First-principles data

crystal & space group & system & observed & method & volume [Å³ per atom] \\
\hline
CaAl2O4 & P21/m & -2.4% uniaxial strain along [100] & unstrained CaAl2O4 (P21/c): volume = 12.76 Å³/atom (diffraction) & PBEsol & 10.2 \\